{"formula": "Ga2Li2Se3S", "sg": "C2", "xc": "WC", "effective mass of electrons [m_0]": 0.25}
{"formula": "Ag3Lu2Ba", "sg": "P4/mmm", "xc": "mBEEF", "atomic volume [Å³/atom]": 25}
{"formula": "Na6In2As3P", "sg": "Cm", "xc": "DFT-PBEsol", "effective mass of electrons [m_0]": 0.07}
{"formula": "ZnIrF6", "sg": "R-3", "xc": "DFT-PBEsol", "c13 [GPa]": 32.71, "c33 [GPa]": 82.66, "c44 [GPa]": 36.55, "maximum spin magnetic moment on a single atom [μ_B]": 0.547, "polycrystalline Poisson's ratio ν (Hill average)": 0.223, "longitudinal wave speed c_L in a polycrystal [km/s]": 3.238}
{"formula": "CdZnPd10", "sg": "C2/m", "xc": "r2SCAN+SOC", "remark": "doubtful: it includes the strain energy of another functional's geometry", "formation energy from the elements [eV atom⁻¹]": -0.2}
{"formula": "Mg2SeTe", "sg": "P3m1", "case": "-1% biaxial strain in the (0001) plane", "xc": "DFT-PBEsol", "total energy per atom referenced to zero strain [meV/atom]": 1.233, "average in-plane normal stress (+ tensile, − compressive) [GPa]": -0.665}
{"formula": "LuCuGa", "sg": "P63/mmc", "xc": "HSE12s+SOC", "calculated E_gap [eV]": 0.0}
{"formula": "Co2Ru3Mo", "sg": "P-6m2", "xc": "hybrid DFT (HSE06)", "remark": "doubtful", "formation energy from the elements [eV atom⁻¹]": 0.1}
{"formula": "ZnIn2O4 (zinc indate)", "sg": "Cmcm", "xc": "hybrid DFT (HSE06)", "atomic volume [Å³/atom]": 12}
{"formula": "ZnMgLi2Cs2S4", "sg": "C222", "xc": "DFT-PBEsol", "calculated E_gap [eV]": 3.0}
{"formula": "AuCaSb", "sg": "P6_3mc", "case": "-1.2% uniaxial strain along [1-100]", "xc": "DFT (r2SCAN)", "wavenumber of the lowest-lying optical phonon at the Brillouin zone centre (negative if imaginary) [cm^-1]": 46.45}
{"formula": "Sn2NiRuNb2", "sg": "I-42d", "xc": "DFT (r2SCAN)", "remark": "without LO-TO splitting", "highest phonon wavenumber at q = 0 (without LO–TO splitting) [cm^-1]": 248}
{"formula": "Co5Mo", "sg": "P-62m", "xc": "AM05", "magnetic moment [μ_B/atom]": 0.6}
{"formula": "GaAl4As5", "sg": "Imm2", "xc": "PET-OMat-S (machine-learned potential)", "wavenumber of the lowest-lying optical phonon at the Brillouin zone centre (negative if imaginary) [cm^-1]": 68.95}
{"formula": "Tl2PtBr5F", "sg": "I4mm", "xc": "DFT (r2SCAN)", "remark": "without LO-TO splitting", "highest phonon wavenumber at q = 0 (without LO–TO splitting) [cm^-1]": 507}
{"formula": "GdOH", "sg": "P4/nmm", "xc": "DFT (r2SCAN)", "wavenumber of the lowest-lying optical phonon at the Brillouin zone centre (negative if imaginary) [cm^-1]": 107.3}
{"formula": "CdPt2Si2", "sg": "C2/m", "xc": "r2SCAN+rVV10", "density of states N(E) averaged over approximately E_F ± 0.2 eV [states/eV per atom]": 0.303}
{"formula": "BiBa4As3O10", "sg": "P1", "xc": "SevenNet-0+D3(BJ) (machine-learned potential)", "formation energy from the elements [eV atom⁻¹]": -2.1}
{"formula": "LiZnPO4 (lithium zinc phosphate)", "sg": "I-4", "xc": "DFT-PBEsol", "static relative permittivity": 6}
{"formula": "CrY2N", "sg": "C2/m", "xc": "hybrid DFT (HSE06)", "atomic volume [Å³/atom]": 21}
{"formula": "SnSi3", "sg": "Pmmn", "xc": "hybrid DFT (HSE06)", "calculated direct band gap [eV]": 0.940}
{"formula": "monoclinic aluminum niobate", "case": "+1.5% uniaxial strain along [010]", "xc": "DFT (r2SCAN)", "lattice constant a [Å]": 12.07, "b [Å]": 3.823, "c lattice constant [Å]": 6.462, "ρ_calc [g/cm^3]": 4.298, "mean nearest-neighbour (NN) spacing [Å]": 1.861, "longest O–neighbour distance in the first coordination sphere [Å]": 2.167, "lab value": "AlNbO4 (C2/m): a = 12.156, b = 3.735, c = 6.489 Å (X-ray powder diffraction, on the paper's own axes)"}
{"formula": "VW2Ta3", "sg": "P4/mmm", "xc": "DFT (r2SCAN)", "atomic volume [Å³/atom]": 16}
{"formula": "InBaGe", "sg": "P3m1", "xc": "BEEF-vdW", "formation energy from the elements [eV atom⁻¹]": -0.5}